DFT results

double perovskite Cs2AgAsCl6 (space group Fm-3m); DFT (PBEsol); volume 27.6 Å³ per atom
SnSi5C6 (space group P3m1), -4.5% axial strain along [0001] at fixed cross-section; GFN1-xTB (tight binding); energy relative to the unstrained cell 33.22 meV/atom; uniaxial stress, positive in tension -21.09 GPa
Zn2Cr3FeO8 (space group C2/m); PBE+U; largest spin moment on one atom 4.290 μB
scandium niobate (ScNbO4) (space group Cmmm), [100]–[001] shear strain: +1.2%; SCAN; hole mass (harmonic mean over directions) 2.026 m_e; energy relative to the unstrained cell 0.719 meV/atom; shear stress 1.641 GPa
ZnNiBi2 (space group P-3m1); MACE-MPA-0 (machine-learned potential); bulk modulus 62 GPa
ordered ZnSe0.25Te0.75 (space group Pmm2); PBEsol+D3(BJ); volume 25.6 Å³ per atom
LaYAl2S6 (space group R32), ε_biax = +2.4% in the (0001) plane, all other strains zero; HSE06@PBE; theoretical band gap 2.34 eV
Pb2TeS (space group P4/mmm); rev-vdW-DF2; shear modulus (Hill average) 26.02 GPa; Young's modulus (Hill average) 65.07 GPa; elastic constant C11 77.69 GPa; elastic constant C12 44.56 GPa; elastic constant C13 8.35 GPa; elastic constant C33 113.2 GPa
W2MoS3Se3 (space group Cm); PBE+D3(BJ); volume 18.6 Å³ per atom
InGaP2 (space group P3m1), +1.6% biaxial strain in the (0001) plane, other dimensions held; HSE06@PBE; theoretical smallest direct gap 0.989 eV [expt.: unstrained Ga0.5In0.5P (alloy, F-43m): band gap 1.9 eV (298 K, direct, random alloy (disordered Ga/In))]
PbCdSSe (space group R3m), under uniaxial strain of +2% in the [0001] direction; MACE-MPA-0 (machine-learned potential); energy relative to the unstrained cell 1.587 meV/atom; uniaxial stress, positive in tension 1.033 GPa
GaSbSe3, sheet; DFT (PBE) (remark: doubtful); density of states within about 0.2 eV of the Fermi level 0.248 states/eV per atom
ScBN2 (space group P3m1); optB88-vdW; theoretical band gap 2.32 eV
AuCu3-type ScIn3; DFT (PBE); volume 23.4 Å³ per atom [expt.: volume 22.18 Å³/atom (diffraction)]
CoNi3Si8 (space group Pmmm), external pressure of 15 GPa; DFT (PBE) (remark: doubtful); density of states within about 0.4 eV of the Fermi level 0.141 states/eV per atom
B2 RuTa; BLYP; volume 16.6 Å³ per atom [expt.: volume 16.19 Å³/atom (diffraction)]
Cu2InGaSe4 (space group I-4); DFT (PBE); volume 24.1 Å³ per atom
ordered CdS0.8Se0.2 (space group R3m), under biaxial strain of +1.6% in the (10-10) plane; SevenNet-l3i5 (machine-learned potential); volume 27.3 Å³ per atom
Ge2SbGaTe5 (space group P3m1), under biaxial strain of -1.6% in the (0001) plane; DFT-LDA; density of states within about 0.2 eV of the Fermi level 0.332 states/eV per atom
ZrSnO4 (space group C2), +1.5% biaxial strain in the (001) plane, other dimensions held; HSE06@PBE (remark: doubtful: a control may not isolate what it is meant to, or may not be quite as described); theoretical band gap 4.27 eV
Ba3Sn2 (space group P4_32_12), -1.5% axial strain along [001] at fixed cross-section; HSE06@PBE; theoretical smallest direct gap 0.999 eV
Sn3TeSe5 (space group P31m); PET-MAD-S 1.6 (machine-learned potential) (remark: without LO-TO splitting); highest zone-center phonon frequency 241 cm⁻¹
ordered Cd0.5Hg0.5Se (space group R3m); PET-MAD-S 1.6 (machine-learned potential); energy relative to the P3m1 structure -0.60 meV/atom
InGaAl2N4 (space group P-42m), ε_biax = +4.5% in the (100) plane, all other strains zero; DFT-LDA; mean distance to the nearest neighbour 1.989 Å; shortest distance from Ga to its first shell of neighbours 2.015 Å; longest distance from Ga to its first shell of neighbours 2.015 Å
ordered CdS0.5Se0.5 (space group P3m1), external pressure of 0.5 GPa; DFT (PBEsol); lattice constant a 4.203 Å; lattice constant c 6.864 Å; density 5.310 g/cm³; mean distance to the nearest neighbour 2.547 Å; shortest distance from Se to its first shell of neighbours 2.606 Å; longest distance from Se to its first shell of neighbours 2.635 Å
zinc tetraphosphide (ZnP4) (space group P2_1/c); DFT (PBEsol); formation energy -0.11 eV per atom
1T-PtSe2 (space group P-3m1), -4.5% biaxial strain in the (0001) plane; rev-vdW-DF2 (remark: doubtful: it relaxed to a cell whose proportions differ from the given one's by over 8%); theoretical smallest direct gap 0.506 eV
Mg3H4O5 (space group P-3m1), under uniaxial strain of +2% in the [1-100] direction; r2SCAN+rVV10; mean electron effective mass 0.45 electron masses
wurtzite gallium antimonide (space group P6_3mc); PBEsol+D3(BJ); volume 27.6 Å³ per atom
TaNb5As2P4 (space group Imm2); SevenNet-l3i5 (machine-learned potential); formation energy -0.87 eV per atom
Sn5MgO6 (space group P4mm), +2.25% biaxial strain in the (001) plane; SCAN; mean electron effective mass 0.37 electron masses
Ge3Si (space group P-6m2), +2% uniaxial strain along [0001]; PET-OMAD-S (machine-learned potential); lowest optical phonon at the zone centre (negative if imaginary) 52.06 cm⁻¹